{"formula": "PbUO4 (lead uranate)", "sg": "R-3m, no. 166", "xc": "r²SCAN+rVV10", "formation energy [eV/atom]": -2.69}
{"formula": "In3AsSe3", "sg": "P3m1, no. 156", "xc": "r²SCAN with spin-orbit coupling", "inversion energy by r2SCAN (negative if inverted) [eV]": -0.26}
{"formula": "K2Ge2Si2O7", "sg": "P-3m1", "xc": "r²SCAN", "formation energy [eV/atom]": -2.38}
{"formula": "Y3Th", "sg": "Pm-3m", "xc": "r²SCAN", "remark": "the magnetic order is undecided", "largest atomic moment [μB]": 0.11, "magnetisation [T]": 0.05, "size of the spin polarisation at Fermi level [%]": 17, "lead of parallel spins over the best other order [meV per magnetic atom]": 0.0}
{"formula": "Ba2AgAu", "sg": "Amm2, no. 38", "xc": "r²SCAN", "volume [Å³/atom]": 34.9}
{"formula": "La3AcO4F4", "sg": "R3m, no. 160", "xc": "HSE06", "calculated band gap [eV]": 5.72}
{"formula": "LiThB", "sg": "P-62m, no. 189", "xc": "r²SCAN", "resistivity at 300 K [μΩ cm]": 140.5}
{"formula": "K2NiF4-type K2MgF4", "xc": "r²SCAN", "static dielectric constant": 5.9}
{"formula": "TlSnTeCl", "sg": "R3m, no. 160", "xc": "HSE06 with spin-orbit coupling", "band gap with spin-orbit coupling in HSE06 [eV]": 0.91, "spin splitting at the valence edge in HSE06 [meV]": 237, "Rashba coefficient of the valence edge in HSE06 [eV Å]": 1.82, "share of the valence edge's spins on one axis in HSE06 [%]": 50, "overall share of the valence edge's spins on one axis in HSE06 [%]": 50, "spin splitting at the conduction edge in HSE06 [meV]": 4}
{"formula": "β-manganese selenide", "experiment": "MnSe (F-43m): band gap 3.4 eV (film)", "xc": "HSE06", "calculated band gap [eV]": 3.30}
{"formula": "ScMo2B6", "sg": "R-3m, no. 166", "xc": "linear response in r²SCAN", "electron-phonon coupling λ": 0.28}
{"formula": "BaMnSbF", "sg": "P4/nmm", "xc": "HSE06", "calculated band gap [eV]": 1.54}
{"formula": "AlHS2", "sg": "Pna21, no. 33", "xc": "r²SCAN", "magnetic moment [μB/atom]": 0.00}
{"formula": "YCuW2O8", "sg": "P2/c, no. 13", "xc": "a calculation of effective masses (r²SCAN on HSE06's structure, without spin-orbit coupling)", "mean hole mass in r2SCAN [mₑ]": 4.93, "density-of-states mass of the electrons [mₑ]": 4.12, "electron mass in the lightest direction [mₑ]": 1.95, "electron mass in the heaviest direction [mₑ]": 6.35, "electrons' distance to the next band at their edge [eV]": 0.28, "density-of-states mass of the holes [mₑ]": 4.28}
{"formula": "YRhO3", "sg": "Pnma", "xc": "r²SCAN", "volume [Å³/atom]": 11.4}
{"formula": "ZrAu2", "sg": "I4/mmm", "xc": "r²SCAN", "formation energy [eV/atom]": -0.64}
{"formula": "RaAgTeF", "sg": "P4/nmm", "xc": "r²SCAN+rVV10", "density [g/cm³]": 7.72, "cohesive energy [eV/atom]": 4.21}
{"formula": "BaNb2O6", "sg": "Pbam", "xc": "PBEsol, Reuss's bound at 300 K", "Reuss bulk modulus at 300 K by PBEsol [GPa]": 110.1}
{"formula": "Mg3Hg2In", "sg": "Pmma", "xc": "r²SCAN", "width of the hyperbolic range of photon energy [eV]": 0.00, "chroma C*": 9, "lightness L*": 91, "redness a*": 7, "yellowness b*": 5, "least plasma energy over polarisations [eV]": 6.69}
{"formula": "SrIr2Ge2", "sg": "I4/mmm, no. 139", "xc": "GGA-PBEsol", "resistivity at 300 K [μΩ cm]": 18.1}
{"formula": "Pd3SnH", "sg": "Pm-3m, no. 221", "xc": "r²SCAN", "volume [Å³/atom]": 13.3}
{"formula": "KNbB2O6", "sg": "Pna21", "xc": "r²SCAN+rVV10", "density [g/cm³]": 3.23, "energy above competing phases [meV/atom]": 17, "cohesive energy [eV/atom]": 6.44}
{"formula": "CsY(TeO3)2", "sg": "P-3, no. 147", "xc": "r²SCAN+rVV10", "magnetic moment [μB/atom]": 0.00}
{"formula": "Sb5Te4", "sg": "C2/m, no. 12", "case": "NSP calculation", "xc": "r²SCAN", "density [g/cm³]": 6.09, "cohesive energy [eV/atom]": 2.51, "states at Fermi level [per eV per atom]": 0.027}